Simulation summary

Task: estimate the r2SCAN meta-GGA result for ZrIrGe in Pnma.
Answer: theoretical bandgap energy 0.0 eV
Experimentally, it has a band gap of 0 eV (a metal, no gap).